Calculated properties

Crystal & Space group & Case & Functional & Result & experimental value \\
\hline
rock-salt europium monoxide & - & - & r2SCANh & bulk modulus 101 GPa & bulk modulus = 110 GPa \\
La5Ge3 & P6_3/mcm, No. 193 & - & optB88-vdW & lattice constant a 8.996 Å; lattice constant c 6.900 Å & a = 8.941, c = 6.878 Å \\
PbFeO4B & Pnma, No. 62 & - & r2SCANh & isotropic shear modulus 38.8 GPa; isotropic Young's modulus 99.1 GPa; isotropic Poisson's ratio 0.278; elastic constant C11 66.6 GPa; elastic constant C12 43.1 GPa; elastic constant C13 70.4 GPa & - \\
B1 potassium bromide & - & structure from r2SCAN with the rVV10 vdW correction & DD-r2SCANH with spin-orbit coupling & calculated least direct gap 7.53 eV & band gap = 7.4 eV (rock salt, mostly low-temperature values) \\
hauerite (manganese disulfide) & Pa-3, No. 205 & - & AM05 & spin moment of Mn 1.02 μB & ordered moment = 5 μB (pyrite, for Mn) \\
zircon-type terbium phosphate & - & - & optB88-vdW & bulk modulus 148 GPa & - \\
brunogeierite (iron orthogermanate) & - & geometry optimized at the r²SCAN+U level & G₀W₀@HSE06 with spin-orbit coupling & calculated band gap 2.55 eV & optical gap = 2.3 eV (spinel, single crystal, approximate, optical absorption edge) \\
half-Heusler SnCoTi & - & - & hybrid DFT (HSE06) & spin moment of Ti 0.68 μB; spin moment of Co 1.81 μB & - \\
Ba2YCu3O7 (yttrium barium copper oxide) & Pmmm, No. 47 & - & r2SCAN+U & lattice constant a 3.834 Å; lattice constant b 3.877 Å; lattice constant c 11.663 Å & a = 3.821, b = 3.885, c = 11.676 Å (diffraction, on the paper's own axes) \\
C14 Fe2Ta & - & - & vdW-DF-cx & energy of formation -0.25 eV per atom & formation enthalpy = -13.8 kcal/mol (298 K) \\
euclase (BeAlSiO5H) & - & - & PBE0 & elastic constant C33 324 GPa; elastic constant C44 108 GPa; elastic constant C66 83.0 GPa & - \\
B1 magnesium sulfide & - & - & rev-vdW-DF2 & TO phonon at Γ 234 cm⁻¹ & zone-centre TO phonon = 251 cm⁻¹ (NaCl type) \\
BiCuOSe (bismuth copper oxyselenide) & P4/nmm, No. 129 & - & AM05 & volume 16.9 Å³ per atom & - \\
tetragonal thallium indium diselenide & - & - & r2SCAN0 & calculated least direct gap 2.09 eV & smallest direct gap = 1.36 eV (TlSe type, single crystal, forbidden direct transition, extrapolated to zero pressure, optical absorption) \\
hcp cobalt & P6_3/mmc, No. 194 & - & optB88-vdW & isotropic shear modulus 105 GPa; isotropic Young's modulus 272 GPa; isotropic Poisson's ratio 0.295; elastic constant C11 369 GPa; elastic constant C12 174 GPa; elastic constant C13 123 GPa & shear modulus = 75 GPa, Young's modulus = 210 GPa (α (hcp)), Poisson's ratio = 0.32 (single crystal, Voigt-Reuss average of measured single-crystal constants), C11 = 307.1 GPa (hcp, single crystal, 298 K, adiabatic), C12 = 165 GPa (single crystal, 298 K), C13 = 102.7 GPa (hcp, single crystal, 298 K) \\
MnPb2O4 & P-42_1c, No. 114 & - & r2SCAN+D3 & calculated least direct gap 1.87 eV & - \\
Heusler GaTiNi2 & - & - & rVV10 & volume 12.9 Å³ per atom & volume = 12.71 Å³/atom (diffraction) \\
Zn4Si2O7(OH)2·H2O & Imm2 & - & HSE06+D3 & calculated band gap 5.26 eV & - \\
calcite-type vanadium borate & - & - & r2SCAN+D3 & calculated least direct gap 0.41 eV & - \\
Sm2Mn3Sb4S12 & C2/m & - & PBE0 & energy of formation -1.03 eV per atom & - \\
InTi2C & P6_3/mmc, No. 194 & - & vdW-DF2 & elastic constant C33 208 GPa; elastic constant C44 69.1 GPa; elastic constant C66 92.7 GPa & - \\
orthorhombic calcium zirconate & - & - & PBE0 & bulk modulus 164 GPa & bulk modulus = 154 GPa \\
perovskite KZnF3 & Pm-3m & - & B3LYP & isotropic shear modulus 35.4 GPa; isotropic Young's modulus 91.8 GPa; isotropic Poisson's ratio 0.296; elastic constant C11 124 GPa; elastic constant C12 50.7 GPa; elastic constant C13 50.7 GPa & shear modulus = 39.2 GPa (cubic perovskite, 295 K, Hill average of measured single-crystal elastic constants, ultrasonic pulse), Poisson's ratio = 0.289 (perovskite, 295 K, Hill average of measured single-crystal constants, ultrasonic pulse), C11 = 134.5 GPa, C12 = 52.7 GPa \\
epsilon-iron monosilicide & P2_13, No. 198 & - & RPBE & isotropic shear modulus 137 GPa; isotropic Young's modulus 336 GPa; isotropic Poisson's ratio 0.230; elastic constant C11 367 GPa; elastic constant C12 128 GPa; elastic constant C13 128 GPa & shear modulus = 116.5 GPa (ultrasonic interferometry with synchrotron X-rays), Young's modulus = 310 GPa, C11 = 316.7 GPa (single crystal, 300 K), C12 = 113 GPa (single crystal, 300 K) \\